DFT results

crystal; symmetry; case; experimental value; functional; theoretical band gap Eg [eV]
trigonal Zn2MgO3(11-20) surface; P3m1; film thickness 4.9 Å; Zn2MgO3 (alloy, P63mc): band gap = 3.99 eV (film, optical transmission); PBE+D3(BJ); 1.91